First-principles data

We ran r2SCAN+U on Ni2CrOsO6 (R-3) and found that its largest local moment is 2.36 μ_B, its Js is 0.45 T and its lowest energy among non-FM spin configurations, referenced to FM is -129 meV per magnetic atom.
We ran r2SCAN+rVV10 on Pd6Sc5Te18 (C2/m, no. 12) (spin polarization neglected) and found that its ρ is 6.79 g cm⁻³, its cohesive energy is 3.97 eV per atom and its DOS at the Fermi level is 0.601 per eV per atom.
When F8InTa (P-3c1, no. 165) is calculated with r2SCAN+rVV10, the E_form is -3.23 eV per atom.
When the (221) surface plane of HfRu3 (Pm-3m, no. 221) is calculated with r2SCAN meta-GGA, the workfunction is 4.15 eV.
We ran r2SCAN meta-GGA on CaCo5Mn2 (P-3m1, no. 164) and found that its ρ is 5.93 g cm⁻³, its energy above the convex hull of competing phases is 76 meV/atom, its cohesive energy is 4.06 eV per atom and its DOS at the Fermi level is 0.59 per eV per atom.
When the (001) surface plane of InPtY (Pnma, no. 62) is calculated with r2SCAN meta-GGA, the workfunction is 3.44 eV.
We ran HSE06 hybrid DFT on Cd4F4H6MgO8Pb (Pm, no. 6) and found that its calculated smallest direct gap is 2.31 eV and its calculated E_gap with SO coupling is 2.33 eV.
We ran r2SCAN+rVV10 on Ge3MoSe6 (P1, no. 1) and found that its cell volume per atom is 25.3 A^3/atom.
When AlGaO3 (R3c, no. 161) is calculated with AFQMC on cohesion (with the RPA's size correction), the cohesive energy from auxiliary-field quantum Monte Carlo is 5.70 eV per atom and the proportion of the cohesion energy arising from correlation effects is 34 %.
We ran r2SCAN meta-GGA on Co3C2 (P-3m1) and found that its cell volume per atom is 8.8 A^3/atom.
When GaCrMoTe4 (P3m1) is calculated with r2SCAN+rVV10, the E_form is -0.32 eV per atom.
We ran r2SCAN meta-GGA on YHfGe2N5 (P21/m) and found that its calculated smallest direct gap is 1.64 eV.
We ran r2SCAN+rVV10 on Pd3V2O10 (P42/mnm) (remark: the magnetic order is undecided) and found that its largest local moment is 0.62 μ_B, its Js is 0.00 T, its magnitude of the spin polarization at the Fermi level is 0.00 % and its lowest energy among non-FM spin configurations, referenced to FM is -3 meV per magnetic atom.
We ran r2SCAN+rVV10 on Se5SiV2 (C2/m, no. 12) and found that its cell volume per atom is 21.9 A^3/atom.
When delafossite-type CuN2Ta is calculated with B3LYP, the cell volume per atom is 12.8 A^3/atom. In the lab, it shows a volume of 12.38 Å³/atom (293 K, diffraction).
We ran r2SCAN meta-GGA on L12 Ni3Sn (Pm-3m, no. 221) and found that its cell volume per atom is 12.5 A^3/atom. As measured, Ni3Sn (Pm-3m) has a volume of 13.03 Å³/atom (diffraction).
We ran r2SCAN+rVV10 on BrCrSe (Pmmn, no. 59) and found that its B0 is 31 GPa.
When the (10-10) surface of NiAs-type RhBi (P63/mmc) is calculated with r2SCAN meta-GGA, the surface energy per unit area is 0.84 J m-2.
We ran r2SCAN meta-GGA on HfO4Zn2 (C2/m, no. 12) and found that its total magnetic moment per atom is 0.00 μ_B/atom.
We ran r2SCAN+rVV10 on Au3P3V2 (C2/m, no. 12) and found that its E_form is -0.42 eV per atom.
When AgFe3S5 (P2_1, no. 4) is calculated with r2SCAN meta-GGA, the E_form is -0.45 eV per atom.
We ran r2SCAN+U on Mg2O6V2Zr (Pnma, no. 62) and found that its ρ is 4.73 g cm⁻³.
We ran r2SCAN meta-GGA on Be2Lu3Si3 (Cmcm, no. 63) and found that its E_form is -0.62 eV per atom.
When As2Ge2Te5 (P-3m1, no. 164) (start: HSE06) is calculated with G0W0 from HSE06 with spin-orbit coupling, the G0W0 class margin is 0.23 eV and the E_inv (G0W0, negative for inverted bands) is 0.23 eV.